Computed values

When Ti5VSn2O2 (Amm2) is calculated with PBEsol, the mean atomic volume is 14.4 Å3/atom.

When B2 TaRu (Pm-3m) is calculated with AM05+SOC, the mean atomic volume is 15.4 Å3/atom. Experimentally, TaRu (Pm-3m) has a volume of 16.19 Å³/atom (diffraction).

We ran SevenNet-0 (machine-learned potential) on IrFe$_8$ (I4/mmm, #139) and found that its mean atomic volume is 12.2 Å3/atom.

We ran LAK on H$_4$SnNI$_3$ (R3, #146) and found that its mean atomic volume is 29.1 Å3/atom.

When PbNS$_3$ (R-3, #148) is calculated with r2SCAN+rVV10, the mean atomic volume is 20.4 Å3/atom.

We ran PET-MAD-S 1.6 (machine-learned potential) on Pd2As (Cmc21) (-2.4% biaxial strain in the (001) plane) and found that its mean atomic volume is 15.3 Å3/atom. In experiments on unstrained Pd2As (Cmc21), the volume is 14.98 Å³/atom (diffraction).

When Sn2ZrPbO6 (P4mm) (at 5 GPa) is calculated with PBEsol, the mean atomic volume is 13.5 Å3/atom.

We ran HSE06 on CuV$_2$Se$_4$ (C2/m, #12) and found that its mean atomic volume is 17.8 Å3/atom.

We ran HSE06 on RbZnAuTe$_2$ (Cmme, #67) (under biaxial strain of +2.4% in the (010) plane) and found that its mean atomic volume is 35.4 Å3/atom.

We ran PBEsol on Sr$_3$Ta$_2$O$_8$ (R-3m, #166) (uniaxial [1-100] strain of -1%) and found that its mean atomic volume is 15.5 Å3/atom.

We ran r2SCAN on GdPd$_2$Si$_2$ (I4/mmm, #139) and found that its mean atomic volume is 17.2 Å3/atom.

We ran r2SCAN on Ti4Ru2NiAl9 (P4mm) and found that its mean atomic volume is 14.7 Å3/atom.

We ran LDA on ScCu$_2$Co (P4/mmm, #123) and found that its mean atomic volume is 12.3 Å3/atom.

We ran AM05 on AgI$_3$ (R-3m, #166) and found that its mean atomic volume is 39.1 Å3/atom.

We ran r2SCAN on Hf$_6$MoCo$_5$ (Immm, #71) and found that its mean atomic volume is 16.1 Å3/atom.

When Ba$_2$IrCrO$_6$ (Fm-3m, #225) is calculated with PBE+U, the mean atomic volume is 13.2 Å3/atom.

We ran r2SCAN on FeHf$_2$Si$_2$ (P4/mbm, #127) and found that its mean atomic volume is 15.4 Å3/atom.

We ran PBEsol on Sn$_3$Ge$_2$SiN$_8$ (R3m, #160) and found that its mean atomic volume is 11.2 Å3/atom.

We ran PBEsol on SrCu$_2$SiS$_4$ (P-42$_1$m, #113) and found that its mean atomic volume is 20.4 Å3/atom.

When cesium auride (Pm-3m, #221) (4 GPa) is calculated with rSCAN, the mean atomic volume is 32.8 Å3/atom. Experiment gives CsAu (Pm-3m) at ambient pressure a volume of 38.60 Å³/atom (293 K, diffraction).

When GaAlPSb (P3m1, #156) is calculated with PET-MAD-S 1.6 (machine-learned potential), the mean atomic volume is 24.8 Å3/atom.

When ScAl$_2$GeNO (R-3m, #166) is calculated with r2SCAN, the mean atomic volume is 13.9 Å3/atom.

We ran vdW-DF-C09 on NaLuTe2 (R-3m) and found that its mean atomic volume is 29.7 Å3/atom.

We ran r2SCAN on CuInGe$_2$O$_6$ (R3, #146) and found that its mean atomic volume is 10.8 Å3/atom.

We ran PBEsol on Nb6C3N (R3) and found that its mean atomic volume is 12.6 Å3/atom.

We ran LDA on GaNF (C2/m, #12) and found that its mean atomic volume is 16.2 Å3/atom.

We ran PBEsol on Ta$_2$TiSi$_2$C$_5$ (P3m1, #156) (P3m1 ordered phase, 10% dissimilar pairs) and found that its mean atomic volume is 12.3 Å3/atom.

We ran LDA on GaAlBSb$_3$ (Cm, #8) and found that its mean atomic volume is 24.1 Å3/atom.

We ran HSE06 on MoFeGa (I4mm) (remark: doubtful) and found that its mean atomic volume is 12.8 Å3/atom.

When Co3CuAl2 (P3m1) (at 4.5 GPa) is calculated with GAM (remark: doubtful), the mean atomic volume is 12.0 Å3/atom.

When MoWSi$_4$ (P4/nmm, #129) (under biaxial strain of +1% in the (001) plane) is calculated with TM, the mean atomic volume is 13.5 Å3/atom.

We ran PBEsol on strontium indate (Ama2, #40) and found that its mean atomic volume is 17.3 Å3/atom. As measured, SrIn2O4 (Pnma) has a volume of 13.10 Å³/atom (diffraction).